DFT results

Q: What does SCAN give for TiMoRe₂ [Fm3̄m, no. 225] (under biaxial strain of -3% in the (110) plane, other dimensions fixed)?
A: The theoretical VBM–CBM gap is 0.0 eV.

Q: What does DFT (PBE) give for Ni₉B₂Si₄ [I4̄2m, no. 121]?
A: The a is 8.619 Å and the unit cell dimension c is 4.184 Å.

Q: What does Tersoff (force field) give for 2H-SiGe (under uniaxial strain of -1.2% in the [112̄0] direction)?
A: The min. optical phonon freq. at Γ (imag. as negative) is 126.5 cm^-1.

Q: What does DFT (PBEsol) give for monoclinic ZrO2 [P21/c] (-3% biaxial strain in the (001) plane) (remark: doubtful)?
A: The directionally averaged hole effective mass (harmonic mean) is 0.940 m_e.

Q: What does DFT (PBEsol) give for ThO₂ [I4₁/amd, no. 141]?
A: The theoretical minimum direct energy gap is 3.015 eV.
When ThO2 (fluorite (cubic), Fm-3m) is measured, the band gap is 5.4 eV (single crystal, spectroscopic ellipsometry).

Task: estimate the PET-MAD-S 1.6+D3(BJ) (machine-learned potential) result for InGa₃S₄ [P3m1, no. 156].
Answer: bulk modulus K 38 GPa

Q: What does DFT-LDA give for CdSnO₃ [C2/m, no. 12] (remark: doubtful: it relaxed to a cell whose proportions differ from the given one's by over 8%)?
A: The theoretical minimum direct energy gap is 0.268 eV.
In experiments on CdSnO3 (Pnma), the band gap is 3.0 eV (powder).

Q: What does DFT (PBE) give for EuCaMn₄P₄ [P2/m, no. 10] (biaxial ε∥ = +0.8%, (001) plane)?
A: The longest Ca–X distance (X = first-shell neighbor) is 2.922 Å and the strain component in the direction normal to (001) is -0.454 %.